First-principles data

[GGA-PBEsol] monoclinic InGaAlN₃ [No. 8]: softest optical mode frequency at q = 0 (negative if unstable) = 130.1 cm⁻¹, mean electronic dielectric constant ε_∞ = 6.134
[GGA-PBE] trigonal In₂PSb(112̄0) surface [No. 156], d_slab = 4.4 Å (remark: doubtful: it includes the strain energy of another functional's geometry): specific surface energy = 0.31 J m⁻²
[DFT-LDA] cubic magnesium monoxide (MgO) [No. 225], (001) face, d_slab = 8.5 Å (remark: doubtful: it includes the strain energy of another functional's geometry): specific surface energy = 1.23 J m⁻² [expt.: surface energy = 1.15 J/m² ((001) face, extrapolated to 0 K)]
[HSE06@PBE] wurtzite ZnSe [P63mc], (10-10) surface, 10.3 Å film: electron affinity χ = 3.59 eV [expt.: ZnSe (F-43m): electron affinity = 4.09 eV (300 K)]
[GFN1-xTB (tight binding)] rhombohedral Sn₃Si₂Ge₅ [No. 160]: elastic stiffness constant C44 = 21.07 GPa, Poisson's ratio (Voigt–Reuss–Hill average) = 0.345, Vickers hardness (empirical model) = 3.471 GPa
[GGA-PBEsol] tetragonal SnGe [No. 119]: near-Fermi-level density of states (DOS, window half-width ≈ 0.4 eV) = 0.133 states/eV per atom
[GGA-PBE] hexagonal Cu₃Ga(0001) surface [No. 194], d_slab = 4.3 Å: specific surface energy = 1.02 J m⁻²
[r²SCAN] rhombohedral antimony arsenide (SbAs) [No. 160]: calculated band gap = 0.00 eV [expt.: band gap = 0 eV (metallic, no gap)]
[r²SCAN] tetragonal KNi₂Se₂(100) surface [No. 139], d_slab = 5.8 Å: work function Φ = 3.82 eV
[vdW-DF-cx] wurtzite aluminium nitride, carbon at the nitrogen position (C_N), 12.5% C-doped, under -0.5% (0001) epitaxial strain: maximum spin magnetic moment on a single atom = 0.556 μB
[HSE] half-Heusler ScPdSb [F-43m], (110) surface, 8.9 Å film: calculated minimum direct band gap = 0.450 eV
[HSE06@PBE] trigonal InGaAlAs₃(112̄0) surface [No. 156], d_slab = 6.2 Å: ionisation energy = 5.48 eV
[PET-OMat-S (machine-learned potential)] ThCr2Si2-type LaCo2P2 [I4/mmm], (101) surface, 10.6 Å film: specific surface energy = 1.19 J m⁻²
[MACE-MPA-0+D3(BJ) (machine-learned potential)] orthorhombic TaMo₂ReS₈ [No. 25], neutral tantalum-on-molybdenum antisite defect (Ta_Mo) (site 2 of 2), 24-atom cell, chemical potentials of the pure elements: ΔE_f = -0.65 eV
[r²SCAN+rVV10] MoCrO5S [Pm], sheet, 1 layer (remark: doubtful): formation energy from the elements = -1.52 eV per atom
[PBE0@PBE] SrCa₂F₆, thin film exposing the (110) face, slab thickness ca. 10 Å, Miller indices {111} in the underlying cubic lattice, H substitution at the outermost F positions: calculated band gap = 6.28 eV